First-principles data

Crystal; Symmetry; System; Functional; Remark; Result; observed
Pd4Sc2LaMg; R-3m; -; r2SCAN+D3(BJ)-ATM; -; calculated band gap 0.0 eV; -
ZnSrSi; P63/mmc; neutral Sr vacancy defect (Vac_Sr), supercell of 24 atoms; DFT (r2SCAN); -; "mean outward shift of the defect site's first shell of neighbours -0.020 Å; largest shift of a host atom 0.080 Å"; -
Ti4O5(001) surface; I4/m; film 4.1 angstroms in thickness; DFT-PBEsol; -; surface energy 1.0 J/m2; -
ZrHf4S10; P-3m1; -; DD-PBE0; -; "calculated widest gap near the Fermi level 1.662 eV; calculated gap between filled and empty levels 1.662 eV"; -
ZnRhY; -; thin (10-10)-oriented layer, thickness: approx. 12 Å, indexing: ordered cell, substitution: Ir for outermost Rh; HISS+SOC; -; calculated band gap 0.0 eV; -
PbY3GeSi2; P-1; -; PET-OMAD-S (machine-learned potential); -; "shear modulus (Hill average) 30.61 GPa; Young's modulus (Hill average) 80.76 GPa; highest zone-centre vibration of the computed cell 401.1 cm⁻¹; Poisson's ratio (Hill average) 0.319; longitudinal speed of sound in a polycrystal 4.242 km/s; transverse speed of sound in a polycrystal 2.186 km/s"; -
LaPtSb; P63mc; neutral La interstitial, 24-atom cell, from the pure elements; DFT (LDA); doubtful: it includes the strain energy of another functional's geometry; defect formation energy 1.9 eV; -
zinc-blende GeC; F-43m; -; DFT (r2SCAN); -; bulk modulus 190 GPa; -
U2O2Te; I4/mmm; neutral U vacancy defect (Vac_U), supercell of 25 atoms; DFT (r2SCAN); doubtful; "density of states within about 0.4 eV of the Fermi level 0.606 states/eV per atom; spin polarisation near the Fermi level 99.40 %"; -
Ta2NiSi2; C2/m; -; DFT-PBEsol; -; elastic Debye temperature 479.9 K; -
Cu2RuO5; C2/m; neutral O vacancy defect (Vac_O) (1-fold site), supercell of 32 atoms; r2SCAN+D3(BJ); -; density of states within about 0.4 eV of the Fermi level 0.534 states/eV per atom; -
Pd7ZrAs2(100) surface; I4/mmm; film 8.1 angstroms in thickness; vdW-DF2; doubtful: it includes the strain energy of another functional's geometry; surface energy 0.9 J/m2; -
Ti6PdIn; Pm-3; Au substituting for Pd, 1 in 4; rVV10; -; substitution energy -0.2 eV; -
Zr4SnPN2; P-6m2; (11-20) surface, 8.3 Å film; DFT (r2SCAN); -; density of states within about 0.2 eV of the Fermi level 0.496 states/eV per atom; -
ZnCdSe2; Pmn21; neutral Se vacancy defect (Vac_Se) (next to 3 Cd and 1 Zn), supercell of 32 atoms; DD-r2SCANH; -; "calculated widest gap near the Fermi level 2.618 eV; calculated gap between filled and empty levels 2.618 eV"; undoped ZnCdSe2 (alloy, F-43m): band gap 2.1 eV (experimental value quoted from Adachi's 2009 compilation)
Sn4SeTe3; P2/c; N atom occupying a Se lattice site (N_Se), 1-in-4 replacement; optB88-vdW; doubtful: it includes the strain energy of another functional's geometry; substitution energy 2.5 eV; -
BSe; P-3m1; atomically thin sheet, N = 3 layers; r2SCAN+D4; -; cleavage energy 0.2 J/m2; -
Al2Mg5Ca; C2/m; -; DFT (LDA); -; density of states within about 0.4 eV of the Fermi level 0.352 states/eV per atom; -
HfScAs; P4/nmm; -; PET-OMAD-S (machine-learned potential); -; volume 19 Å³/atom; -
In2Ga2Al3Sb7; P1; Te substituting for Sb (site 3 of 7), 1 in 14; DFT (LDA); doubtful: it includes the strain energy of another functional's geometry; substitution energy 0.2 eV; -
Al3NP2; P-4m2; -; DFT (r2SCAN); -; "lattice constant a 3.631 Å; lattice constant c 15.03 Å"; -
Hf3VZn8; Cm; Ga substituting for Zn (site 2 of 4), 1 in 24; DFT-PBEsol; -; "density of states within about 0.4 eV of the Fermi level 0.693 states/eV per atom; spin polarisation near the Fermi level -19.09 %; net spin moment of the cell 4.947 μB; largest spin moment on one atom 1.996 μB"; -
ZnGePAs; Cc; -; v2-sregTM; -; calculated band gap 1.0 eV; -
GaBNP; C2/m; atomically thin sheet, 1 ML; r2SCAN+D3(BJ); -; ionization energy 5.5 eV; -